With rev-vdW-DF2, we obtain for Ca$_2$PtIn in #123 (remark: doubtful) a Fermi-surface average of v$_F$ of 6.342 10⁵ m/s.
With WC, we obtain for SmNi2P2 in Fmmm a theoretical E$_g$ of 0.0 eV.
With r2SCAN+D3(BJ)-ATM+SOC, we obtain for Rh$_3$Hg$_2$Sb in #164 a V/N of 17 Å³ per atom.
With r2SCAN, we obtain for Sc$_2$AuZn in #123 an enthalpy of formation of -0.7 eV/atom.
With r2SCAN+SOC, we obtain for Y$_2$IrPdC in #123 a V/N of 19 Å³ per atom.
With HSE06, we obtain for Na$_3$TaS$_2$Se$_2$ in #42 (remark: without LO-TO splitting) an ω$_{max}$(Γ) of 437 cm^-1.
With HSE06+BSE, we obtain for scheelite SrWO$_4$ in #88 ([110] axis strained uniaxially by +0.8%) a binding energy E$_b$ of the lowest-energy direct exciton of 1.804 eV, an excitation energy of the lowest-lying bright excitonic state of 4.591 eV and a refractive index n at 589 nm with electron-hole interaction of 1.947. Experiment gives unstrained SrWO4 (I41/a) a refractive index of 1.8719 (at 589 nm, along c).
Calculations on Sc$_2$RuFe in #123 with WC yield a magnetization M of 0.3 μB/atom.
With PBEsol, we obtain for ZnCN2 in I-42d (-1% uniaxial strain along [110]) (remark: without LO-TO splitting) an ω$_{max}$(Γ) of 2092 cm^-1.
With r2SCAN, we obtain for NbMoPt$_6$Zn$_4$ in #139 an electronic density of states near the Fermi level (within about 0.4 eV) of 0.398 states/eV per atom, an ω$_{max}$(Γ) of the simulation cell of 220.0 cm^-1 and an E$_{mix}$ (ref. MoPt$_3$Zn$_2$ and NbPt$_3$Zn$_2$, both P4/mmm) of -11.15 meV atom⁻¹.
Calculations on EuMnSbF in #59 (under 3 GPa pressure) with PBEsol yield an a-axis lattice constant of 4.055 Å, a b-axis lattice constant of 4.112 Å, a c-axis length of 8.927 Å, a density ρ of 7.757 g/cm3, a ⟨d$_{NN}$⟩ of 2.528 Å and a smallest first-neighbour distance of fluorine of 2.448 Å.
With LAK, we obtain for IrGe$_2$ in #191 (remark: doubtful) a Fermi-surface average of v$_F$ of 5.158 10⁵ m/s.
Calculations on Ba4SeS2Te in Pmmm with PBEsol yield a frequency of the lowest Γ-point optical mode (negative values denote imaginary frequencies) of 41.14 cm^-1, an orientationally averaged electronic relative permittivity ε$_r$,∞ of 5.481 and a directionally averaged long-wavelength refractive index of 2.341.
With r2SCAN, we obtain for RuPtGaGe in #216 an enthalpy of formation of -0.2 eV/atom.
With r2SCAN, we obtain for NiSn$_2$Pb$_2$ in #71 a density ρ of 9.157 g/cm3, a ⟨d$_{NN}$⟩ of 2.744 Å, a mean Sn–neighbor distance (8 nearest neighbors) of 3.027 Å and a mean Pb–neighbor distance (8 nearest neighbors) of 3.142 Å.
Calculations on TaTi$_3$Mo$_4$ in #25 with PBEsol yield an electronic density of states near the Fermi level (within about 0.2 eV) of 1.123 states/eV per atom.
With r2SCAN, we obtain for SrZnO$_2$ in #63 an enthalpy of formation of -2.3 eV/atom.
With HSE06, we obtain for cotunnite-type CaH$_2$ a theoretical E$_g$ of 4.1 eV.
Calculations on Zn2CdHgSe4 in I-42m with MS-PBEl yield a hole effective mass (harmonic mean over directions) of 0.157 m₀.
Calculations on CsNaSe in P42/mmc with PET-OMat-S (machine-learned potential) yield a frequency of the lowest Γ-point optical mode (negative values denote imaginary frequencies) of -67.74 cm^-1.
Calculations on ScZrN in P3m1 with optB88-vdW yield an electronic density of states near the Fermi level (within about 0.2 eV) of 0.718 states/eV per atom, a Fermi-surface average of v$_F$ of 2.389 10⁵ m/s, a free-carrier plasma energy averaged over all directions of 2.767 eV, an in-plane Drude plasma frequency of 3.017 eV, a ħω_p,c of 2.183 eV and a direction-averaged ρλ of 20.01 10⁻¹⁶ Ω m².
Calculations on RbLiMgO$_2$ in #12 with r2SCAN yield a V/N of 14 Å³ per atom.
Calculations on BaLa$_2$Ir in #160 with MACE-MPA-0 (machine-learned potential) yield an elastic modulus C$_{44}$ of 7.67 GPa, a Poisson's ratio ν$_H$ in the Hill approximation of 0.289, a polycrystalline P-wave velocity of 2.434 km s⁻¹, a transverse acoustic velocity v$_T$ in polycrystalline form of 1.325 km s⁻¹ and a Debye temperature (elastic) of 127.8 K.
With HSE06, we obtain for LuIr in #194 ([0001] axis strained uniaxially by -2.4%) a V/N of 22 Å³ per atom. Experiment gives unstrained LuIr (Pm-3m) a volume of 18.50 Å³/atom (diffraction).
With CHGNet 0.3.0 (machine-learned potential), we obtain for Mn$_2$CoIn in #216 (-0.5% isotropic strain within the (111) plane) (remark: not the ground state) an E$_{strain}$ of 0.380 meV atom⁻¹ and a direction-averaged in-plane stress σ$_{ip}$ (positive for tension) of -0.860 GPa.
With HSE06, we obtain for HfO2 in C2/m a V/N of 15 Å³ per atom. When HfO2 (P21/c) is measured, the volume is 11.53 Å³/atom (diffraction).
With r2SCAN, we obtain for Mg$_4$Cd$_2$TeSe$_5$ in #1 (ε = +2% along [001], all other strain components zero) (remark: without LO-TO splitting) an ω$_{max}$(Γ) of 286 cm^-1.
With MVS, we obtain for GdCuMnGe2 in I-4m2 (-3.6% biaxial strain in the (100) plane) an electronic density of states near the Fermi level (within about 0.2 eV) of 0.396 states/eV per atom, a spin polarization near the Fermi level of -38.42 % and a maximum local spin moment of 6.841 μ_B.
With rSCAN, we obtain for Cs2KNaOI2 in Immm (+2.4% biaxial strain in the (001) plane, other dimensions held) a theoretical E$_g$ of 1.8 eV.
With LDA, we obtain for TaPt$_2$ in #63 an electronic density of states near the Fermi level (within about 0.2 eV) of 0.417 states/eV per atom.
With PET-OMat-S (machine-learned potential), we obtain for MgZnO2 in Pmmn (-0.75% biaxial strain in the (100) plane) a V/N of 10 Å³ per atom.
Calculations on RbAuSeSO$_8$ in #1 with r2SCAN yield an orientationally averaged electronic relative permittivity ε$_r$,∞ of 3.162 and a directionally averaged long-wavelength refractive index of 1.778.